SiO2 (Cc), -0.8% biaxial strain in the (010) plane; GGA-PBEsol (remark: without LO-TO splitting); ω_max(Γ) 1222 1/cm; vs observed: unstrained SiO2 (P42/mnm): highest zone-centre phonon 966.2 cm⁻¹ (Raman)
tungsten diboride (R-3m, no. 166); PET-OMAD-S (machine-learned potential) (remark: without LO-TO splitting); ω_max(Γ) 909 1/cm
GaSb3Se4Te2 (R3m, no. 160), +1.6% biaxial (0001) strain at constant perpendicular cell length; rVV10 (remark: without LO-TO splitting); ω_max(Γ) 178 1/cm
palladium phosphide Pd2P (Fm-3m, no. 225); PET-OMat-S (machine-learned potential) (remark: without LO-TO splitting); ω_max(Γ) 257 1/cm
intermetallic Ba2Au (P-3m1, no. 164); SOGGA (remark: without LO-TO splitting); ω_max(Γ) 91 1/cm
intermetallic BaAgAu2Ga (I-4m2, no. 119); GGA-PBEsol (remark: without LO-TO splitting); ω_max(Γ) 144 1/cm
Hf2Ge (I4/mcm); BEEF-vdW (remark: without LO-TO splitting); ω_max(Γ) 249 1/cm
calcium lead tin telluride CaPb2SnTe4 (P2/m, no. 10), -1.2% [001] uniaxial strain; GGA-PBEsol (remark: without LO-TO splitting); ω_max(Γ) 170 1/cm
scandium palladium silicide Sc2PdSi2 (P4/mbm, no. 127); PET-OMAD-S (machine-learned potential) (remark: without LO-TO splitting); ω_max(Γ) 407 1/cm
rubidium lithium arsenide RbLi2As (Fm-3m, no. 225); PET-MAD-S 1.6 (machine-learned potential) (remark: without LO-TO splitting); ω_max(Γ) 233 1/cm
gold bismuth sulfide AuBiS2 (R-3m, no. 166); GGA-PBEsol (remark: without LO-TO splitting); ω_max(Γ) 395 1/cm
potassium bismuth tin oxide KBiSn2O6 (P4mm, no. 99); HSE (remark: without LO-TO splitting); ω_max(Γ) 763 1/cm